First-principles data

chalcopyrite lithium gallium ditelluride [I-42d, No. 122]
functional: r2SCAN
ordinary refractive index: 2.547
index of refraction for c-polarized light: 2.648

Ag$_2$HgGeS$_4$ [Pc, No. 7]
functional: r2SCAN
refractive index for light polarized at θ = 5° from z and φ = 0° from x: 2.679
refractive index for light polarized along the b axis: 2.699
refractive index for light polarized at θ = 85° from z and φ = 180° from x: 2.748

CuAl3As2Se2 [P-4m2]
functional: r2SCAN
ordinary refractive index: 2.743
index of refraction for c-polarized light: 2.776

LiReO$_2$F$_4$ [P-42$_1$m, No. 113]
functional: r2SCAN and r2SCAN+rVV10
ordinary refractive index: 1.621
index of refraction for c-polarized light: 1.622

chalcopyrite cadmium tin diphosphide
functional: r2SCAN and r2SCAN+rVV10
ordinary refractive index: 3.243
index of refraction for c-polarized light: 3.288
measured: refractive index 3.1 (chalcopyrite, at 1600 nm, in the basal plane), refractive index 3.1 (chalcopyrite, at 1600 nm)

Bi2TeS2 [R3m]
functional: r2SCAN
ordinary refractive index: 4.160
index of refraction for c-polarized light: 3.221

indium sesquitelluride [Cc, No. 9]
functional: r2SCAN and r2SCAN+rVV10
refractive index for light polarized at θ = 86° from z and φ = 180° from x: 2.936
refractive index for light polarized along the b axis: 2.961
refractive index for light polarized at θ = 4° from z and φ = 0° from x: 3.032

Pb$_{15}$TiO$_{17}$ [Pmm2, No. 25]
functional: r2SCAN
refractive index n$_a$ (E ∥ a): 2.500
refractive index for light polarized along the b axis: 2.518
index of refraction for c-polarized light: 2.386

CdZn$_4$Te$_4$Se [Imm2, No. 44]
functional: r2SCAN and r2SCAN+rVV10
refractive index n$_a$ (E ∥ a): 2.752
refractive index for light polarized along the b axis: 2.740
index of refraction for c-polarized light: 2.756

Ru2AsP3 [Pm]
functional: r2SCAN
refractive index for light polarized along the b axis: 3.950
refractive index for light polarized at θ = 83° from z and φ = 0° from x: 4.307
refractive index for light polarized at θ = 7° from z and φ = 180° from x: 4.472

WSe2 [P63mc]
functional: r2SCAN and r2SCAN+rVV10
ordinary refractive index: 3.791
index of refraction for c-polarized light: 2.469
measured: WSe2 (P63/mmc): refractive index 3.99 (at 1550 nm, in the basal plane, spectroscopic ellipsometry), refractive index 4.5

silicon(IV) oxide [C222, No. 21]
functional: r2SCAN
refractive index n$_a$ (E ∥ a): 1.396
refractive index for light polarized along the b axis: 1.384
index of refraction for c-polarized light: 1.408
measured: SiO2 (quartz, P3121): refractive index 1.553 (single crystal, at 450 nm, in the basal plane), refractive index 1.553 (at 589 nm, along c, synthetic)

Ag$_2$GeSe$_2$S [Cmc2$_1$, No. 36]
functional: r2SCAN
refractive index n$_a$ (E ∥ a): 2.876
refractive index for light polarized along the b axis: 2.878
index of refraction for c-polarized light: 3.032

Al$_2$SiS [I-42d, No. 122]
functional: r2SCAN
ordinary refractive index: 2.917
index of refraction for c-polarized light: 3.012

LiC$_5$H$_3$O$_4$N$_2$·H$_2$O [P1, No. 1]
functional: r2SCAN
refractive index for light polarized at θ = 69° from z and φ = −50° from x: 1.423
refractive index for light polarized at θ = 52° from z and φ = −158° from x: 1.718
refractive index for light polarized at θ = 45° from z and φ = 61° from x: 1.762

AlO(OH) [Cmc21]
functional: r2SCAN and r2SCAN+rVV10
refractive index n$_a$ (E ∥ a): 1.641
refractive index for light polarized along the b axis: 1.659
index of refraction for c-polarized light: 1.668
measured: refractive index 1.646 (at 589 nm, least principal value, optical mineralogy)

strontium cyanate [R3c, No. 161]
functional: r2SCAN
ordinary refractive index: 1.827
index of refraction for c-polarized light: 1.530

SnGe3Se4 [Pm]
functional: r2SCAN and r2SCAN+rVV10
refractive index for light polarized at θ = 53° from z and φ = 180° from x: 3.573
refractive index for light polarized at θ = 37° from z and φ = 0° from x: 3.670
refractive index for light polarized along the b axis: 3.788

BiGa$_2$Al(BO$_3$)$_4$ [C2, No. 5]
functional: r2SCAN
refractive index for light polarized at θ = 43° from z and φ = 0° from x: 1.840
refractive index for light polarized at θ = 47° from z and φ = 180° from x: 1.932
refractive index for light polarized along the b axis: 1.938

ZnBeS$_2$ [Pmc2$_1$, No. 26]
functional: r2SCAN
refractive index n$_a$ (E ∥ a): 2.260
refractive index for light polarized along the b axis: 2.285
index of refraction for c-polarized light: 2.298

HgBeTe2 [Cm]
functional: r2SCAN
refractive index for light polarized at θ = 80° from z and φ = 0° from x: 3.013
refractive index for light polarized along the b axis: 3.068
index of refraction for c-polarized light: 3.181

Sr4OBr6 [P63mc]
functional: r2SCAN and r2SCAN+rVV10
ordinary refractive index: 1.817
index of refraction for c-polarized light: 1.825

Zn$_3$WN$_4$ [I-42m, No. 121]
functional: r2SCAN
ordinary refractive index: 2.538
index of refraction for c-polarized light: 2.552

W2MoTe6 [P3m1]
functional: r2SCAN and r2SCAN+rVV10
ordinary refractive index: 4.165
index of refraction for c-polarized light: 2.606